Co3 Rh1 (P-6m2, No. 187) by DFT (LDA) → magnetic moment 0.00 μB per atom
Al12 Cu1 Ru1 (Amm2, No. 38), 5 GPa by DFT (r2SCAN) (remark: without LO-TO splitting) → highest zone-center phonon 466 cm⁻¹
Hf3Zr3N4O6 (Cm), +3% uniaxial strain along [010] by DFT (r2SCAN) → electron effective mass 1.04 electron masses
Bi2RuAlO6 (P4/mmm), at 8 GPa by DFT (PBE) → density of states within about 0.2 eV of the Fermi level 0.328 states/eV per atom, spin polarisation near the Fermi level -15.01 %, largest spin moment on one atom 0.543 μB
Al1 B7 N8 (P-6m2, No. 187) by HSE06+D3(BJ) → calculated smallest direct gap 4.057 eV
B2 Ir3 Nd1 (P6/mmm, No. 191) by DFT (PBEsol) → density of states within about 0.2 eV of the Fermi level 1.336 states/eV per atom, spin polarisation near the Fermi level 87.72 %, largest spin moment on one atom 3.099 μB
4H-Ge by LAK → volume 24.3 Å³ per atom; vs lab value: Ge (Fd-3m): volume 22.63 Å³/atom (diffraction)
Sb2 Te3, freestanding sheet by DFT (PBE) → electron affinity 4.44 eV
Al1 Ga1 In1 P3 (Imm2, No. 44), +1% isotropic strain within the (001) plane by DFT (PBE) → volume 22.8 Å³ per atom
Pd3P (I-4) by PET-OMat-S (machine-learned potential) (remark: without LO-TO splitting) → highest zone-center phonon 327 cm⁻¹
Pb2 Ti1 Zr1 (Pmma, No. 51), +2% axial strain in the [100] direction by DFT (PBE) → calculated band gap 0.00 eV
Cs1 O7 Pb2 Rb1 Sn2 (P3, No. 143), +3% [1-100] uniaxial strain, lateral dimensions fixed by PET-MAD-S 1.6 (machine-learned potential) → energy relative to the unstrained cell 4.300 meV/atom, uniaxial stress, positive in tension 2.164 GPa
S3 Se1 Sn1 V1 (P3m1, No. 156) by DFT (LDA) → volume 19.5 Å³ per atom
CuAu-ordered Ga2PAs by DFT (r2SCAN) (remark: without LO-TO splitting) → highest zone-center phonon 350 cm⁻¹
Mo1 Nb1 Se8 W2 (Pmm2, No. 25), -3% axial strain in the [001] direction by GFN1-xTB (tight binding) → density of states within about 0.4 eV of the Fermi level 0.311 states/eV per atom, energy relative to the unstrained cell 7.710 meV/atom, uniaxial stress, positive in tension -4.485 GPa
Bi2 Mn1 Se4 (C2/m, No. 12), -1.5% isotropic strain within the (001) plane by DFT (PBE) → largest spin moment on one atom 4.667 μB; vs lab value: unstrained Bi2 Mn1 Se4 (C2/m): ordered moment 3.45 μB (single crystal, for Mn, 4.2 K, single-crystal neutron diffraction)
Ge2 Mg1 O6 Zn1 (Cm, No. 8) by DFT (PBE) (remark: doubtful: it includes the strain energy of another functional's geometry) → formation energy -1.79 eV per atom
Bi3 S6 Sb1 (R3m, No. 160) by revPBE+D3(BJ) (remark: doubtful: it includes the strain energy of another functional's geometry) → formation energy -0.50 eV per atom
Al1 In1 Sb2 (P-4m2, No. 115), +2.4% [001] uniaxial strain, lateral dimensions fixed by GW (G0W0 from LDA) → calculated band gap 0.83 eV
Co2Cu (P4/mmm) by DFT (PBEsol) → lattice constant a 3.965 Å, lattice constant c 2.485 Å, density 7.711 g/cm³, mean distance to the nearest neighbour 2.340 Å
B2 Cr1 Fe1 (Pmc21, No. 26) by WC → density of states within about 0.2 eV of the Fermi level 0.735 states/eV per atom, spin polarisation near the Fermi level -10.91 %, largest spin moment on one atom 1.397 μB
CoNi3Si8 (Pmmm), at 5 GPa by DFT (LDA) → volume 12.1 Å³ per atom
Ba1 O6 Sr1 Zr2 (Amm2, No. 38) by DFT (PBE) (remark: doubtful) → hole mass (harmonic mean over directions) 1.302 m_e
Ge1 S4 Sb2, freestanding sheet by DFT (PBEsol) → mean distance to the nearest neighbour 2.631 Å, height between the outermost atoms 9.805 Å, lattice constant a 3.799 Å, mean distance from the S site to its first shell of neighbours 2.745 Å